Lu4SiGe3S4 (I-42m) by r²SCAN -> near-Fermi-level density of states (DOS, window half-width ≈ 0.4 eV) 0.259 states/eV per atom, frequency of the highest optical mode at Γ in the computed cell 319.8 cm-1, ΔE_mix vs. P4/nmm LuGeS and P4/nmm LuSiS 2.883 meV per atom
Nb2RuCu (#123) by MS-PBEl -> cell volume per atom 15 Å³/atom
hexagonal-diamond germanium (#194), +1% strain applied along the [1-100] axis by r²SCAN (remark: without LO-TO splitting) -> highest Γ-point phonon frequency 294 cm-1 [observed: unstrained Ge (4-layer polytype, P63/mmc): highest zone-centre phonon = 299 cm⁻¹ (powder, Raman)]
Ba2Cd2P2O (#139), at the lattice parameters of Ba2Sr2P2O by GGA-PBEsol (remark: without LO-TO splitting) -> highest Γ-point phonon frequency 338 cm-1
Sr2HgF6 (#71) by TASK -> electron band mass 1.06 m₀
CdI2-type silicon disulfide (#164), applied [11-20]–[0001] shear of +3.6% by r2SCAN-L -> theoretical energy gap 1.6 eV
KGaSi (#194) by HSE -> electron band mass 0.31 m₀
K2CuIrH6 (#164), biaxially strained by +1% in the (0001) plane, cell otherwise fixed by vdW-DF-cx -> total energy per atom referenced to zero strain 0.479 meV per atom, ⟨σ∥⟩ (tension positive) 0.556 GPa